CeMg (Pm-3m), +2.4% strain along the [001] axis, no transverse cell relaxation | PET-OMat-S (machine-learned potential) | minimum optical phonon frequency ω_min at the Γ point (imaginary modes negative) 209.4 1/cm
In2GaSeS3 (P3m1), at 4.5 GPa | PBE+D3 | mean atomic volume 22.9 Å^3/atom
PbSnO3 (P4mm), in the PbTiO3 lattice | rev-vdW-DF2 | harmonic mean of the directional hole effective masses 0.686 mₑ
ordered Sn0.5Ge0.5Se, 2D slab | DFT (LDA) | ionization energy 5.03 eV
YGaAl2O6 (R3) | SevenNet-0 (machine-learned potential) | minimum optical phonon frequency ω_min at the Γ point (imaginary modes negative) 157.5 1/cm
Rb3Cl2Br (P-3m1) | DFT-PBE | harmonic mean of the directional hole effective masses 1.553 mₑ | shear modulus (VRH average) 7.31 GPa | isotropic Young's modulus in the Voigt–Reuss–Hill (VRH) scheme 18.94 GPa | c11 25.48 GPa | c12 9.31 GPa
fcc Ca (Fm-3m), -1% uniaxial strain along [001] | SevenNet-0 (machine-learned potential) | mean atomic volume 42.1 Å^3/atom [observed: unstrained Ca (Fm-3m): volume 43.34 Å³/atom (diffraction)]
SiO2 (Ima2), +1% uniaxial strain along [100] | DFT-PBEsol | maximum distance from O to its first-shell neighbors 1.625 Å